First-principles data

## K3Ba (Fm-3m)
DFT-PBEsol results
density of electronic states g(E) within roughly 0.4 eV on either side of the Fermi level: 1.194 states/eV per atom
Hill shear modulus: 1.57 GPa
polycrystalline Young's modulus (Hill): 4.26 GPa
maximum zone-centre vibrational frequency of the computational cell: 81.16 cm⁻¹
alloy formation energy referenced to the Im-3m phases of potassium and barium: 132.8 meV/atom
ν (Hill average): 0.354

## RuRh (P4/mmm)
optB86b-vdW results
density of electronic states g(E) within roughly 0.4 eV on either side of the Fermi level: 1.127 states/eV per atom

## copper
DFT-PBEsol results
density of electronic states g(E) within roughly 0.4 eV on either side of the Fermi level: 0.326 states/eV per atom
Hill shear modulus: 59.13 GPa
polycrystalline Young's modulus (Hill): 158.5 GPa
c11: 206.0 GPa
c12: 145.6 GPa
c44: 92.50 GPa
expt.: shear modulus 46 GPa (99.90% pure), Young's modulus 130 GPa (fcc), C11 170 GPa (fcc), C12 122.1 GPa (single crystal, 298 K), C44 75.3 GPa (fcc)

## metallic silver
DFT-PBEsol results
density of electronic states g(E) within roughly 0.4 eV on either side of the Fermi level: 0.277 states/eV per atom
Hill shear modulus: 35.59 GPa
polycrystalline Young's modulus (Hill): 97.10 GPa
c11: 144.6 GPa
c12: 106.6 GPa
c44: 54.09 GPa
expt.: shear modulus 27 GPa (approximate), Young's modulus 75.8 GPa (fcc, average), C11 123 GPa, C12 93 GPa (cubic, single crystal, 298 K, adiabatic), C44 46 GPa (fcc, single crystal)

## Pd (Fm-3m)
DFT-r2SCAN results
remark: doubtful
density of electronic states g(E) within roughly 0.4 eV on either side of the Fermi level: 1.547 states/eV per atom

## hexagonal close-packed elemental barium
DFT-PBE results
density of electronic states g(E) within roughly 0.4 eV on either side of the Fermi level: 1.785 states/eV per atom
E − E_bcc: 14.13 meV/atom

## TiVRu2 (Fm-3m)
DFT-PBEsol results
remark: doubtful
density of electronic states g(E) within roughly 0.4 eV on either side of the Fermi level: 0.896 states/eV per atom

## cubic zirconium(IV) carbide
WC results
density of electronic states g(E) within roughly 0.4 eV on either side of the Fermi level: 0.162 states/eV per atom

## HfTaC2 (P4/mmm)
TPSS results
density of electronic states g(E) within roughly 0.4 eV on either side of the Fermi level: 0.255 states/eV per atom

## TaTiRh6 (Fm-3m)
rSCAN results
density of electronic states g(E) within roughly 0.4 eV on either side of the Fermi level: 0.656 states/eV per atom

## IrRhAl2 (P4/mmm), 1 + 1 superlattice
DFT-PBEsol results
density of electronic states g(E) within roughly 0.4 eV on either side of the Fermi level: 0.269 states/eV per atom
Hill shear modulus: 105.7 GPa
polycrystalline Young's modulus (Hill): 274.8 GPa
isotropically averaged Drude plasma energy: 4.487 eV
bare in-plane plasma frequency ωp,ab: 4.520 eV
c-axis Drude plasma frequency: 4.422 eV

## A15 Ta3Sn
vdW-DF-cx results
density of electronic states g(E) within roughly 0.4 eV on either side of the Fermi level: 1.023 states/eV per atom

## rock-salt TaC (Fm-3m)
DFT-PBE results
remark: doubtful
density of electronic states g(E) within roughly 0.4 eV on either side of the Fermi level: 0.308 states/eV per atom

## B2 RuAl (Pm-3m)
revPBE results
density of electronic states g(E) within roughly 0.4 eV on either side of the Fermi level: 0.770 states/eV per atom

## rock-salt hafnium(III) nitride (Fm-3m)
LAK results
density of electronic states g(E) within roughly 0.4 eV on either side of the Fermi level: 0.292 states/eV per atom

## BeAl2Rh3 (P-3m1)
DFT-PBEsol results
density of electronic states g(E) within roughly 0.4 eV on either side of the Fermi level: 0.195 states/eV per atom
Hill shear modulus: 119.5 GPa
polycrystalline Young's modulus (Hill): 302.8 GPa
maximum zone-centre vibrational frequency of the computational cell: 359.3 cm⁻¹
formation energy referenced to the Pm-3m phases of BeRh and AlRh: -22.14 meV/atom
ν (Hill average): 0.267

## aluminium
AM05 results
density of electronic states g(E) within roughly 0.4 eV on either side of the Fermi level: 0.391 states/eV per atom
isotropically averaged Drude plasma energy: 12.40 eV
direction-averaged resistivity scaling figure of merit (ρ0λ): 5.024 10⁻¹⁶ Ω m²
expt.: plasma energy 14.76 eV (Drude parameter), product of resistivity and mean free path 7.6 10⁻¹⁶ Ω m² (single crystal, by Fuchs' model, residual resistivity against thickness)

## AgRh (P4/mmm)
DFT-PBE results
density of electronic states g(E) within roughly 0.4 eV on either side of the Fermi level: 1.265 states/eV per atom
spin polarization near EF: -24.82 %
largest local spin magnetic moment μ_spin: 0.603 Bohr magnetons

## AgIr3 (Pm-3m)
DFT (LDA) results
density of electronic states g(E) within roughly 0.4 eV on either side of the Fermi level: 1.400 states/eV per atom
alloy formation energy referenced to the Fm-3m phases of iridium and silver: 494.5 meV/atom

## OsC2 (Immm), in the unit cell of OsB2
DFT-r2SCAN results
density of electronic states g(E) within roughly 0.4 eV on either side of the Fermi level: 0.277 states/eV per atom
isotropically averaged Drude plasma energy: 4.959 eV
direction-averaged resistivity scaling figure of merit (ρ0λ): 12.13 10⁻¹⁶ Ω m²

## HfNbC2 (P4/mmm), superlattice with 1/1 periodicity
rev-vdW-DF2 results
remark: doubtful
density of electronic states g(E) within roughly 0.4 eV on either side of the Fermi level: 0.295 states/eV per atom

## ZrV3 (Fm-3m)
WC results
density of electronic states g(E) within roughly 0.4 eV on either side of the Fermi level: 1.728 states/eV per atom

## NbV (Pm-3m)
AM05 results
density of electronic states g(E) within roughly 0.4 eV on either side of the Fermi level: 1.543 states/eV per atom

## HfCo2Si2 (I4/mmm)
DFT-PBEsol results
density of electronic states g(E) within roughly 0.4 eV on either side of the Fermi level: 0.554 states/eV per atom
Hill shear modulus: 114.7 GPa
polycrystalline Young's modulus (Hill): 290.3 GPa
c11: 327.7 GPa
c12: 140.8 GPa
c13: 142.2 GPa

## Y3TiN4 (Pm-3m)
DFT-PBE results
remark: doubtful
density of electronic states g(E) within roughly 0.4 eV on either side of the Fermi level: 0.216 states/eV per atom

## TaW (Pm-3m)
DFT-r2SCAN results
density of electronic states g(E) within roughly 0.4 eV on either side of the Fermi level: 0.749 states/eV per atom
alloy formation energy referenced to the Im-3m phases of tungsten and tantalum: -97.30 meV/atom

## elemental rhodium
DFT-PBEsol results
density of electronic states g(E) within roughly 0.4 eV on either side of the Fermi level: 1.349 states/eV per atom
Hill shear modulus: 180.1 GPa
polycrystalline Young's modulus (Hill): 449.5 GPa
c11: 477.8 GPa
c12: 206.9 GPa
maximum zone-centre vibrational frequency of the computational cell: 240.1 cm⁻¹
expt.: shear modulus 147 GPa (fcc), Young's modulus 379 GPa (293 K, low reliability), C11 413 GPa (fcc, 300 K), C12 194 GPa (fcc, 300 K)

## Ca3Tl2Cd (P-3m1)
DFT (LDA) results
density of electronic states g(E) within roughly 0.4 eV on either side of the Fermi level: 0.519 states/eV per atom
Hill shear modulus: 24.16 GPa
polycrystalline Young's modulus (Hill): 61.10 GPa
maximum zone-centre vibrational frequency of the computational cell: 176.0 cm⁻¹
formation energy referenced to the Pm-3m phases of CaTl and CaCd: -8.543 meV/atom
ν (Hill average): 0.265

## Sn2Si (I4_1/amd)
LAK results
density of electronic states g(E) within roughly 0.4 eV on either side of the Fermi level: 0.371 states/eV per atom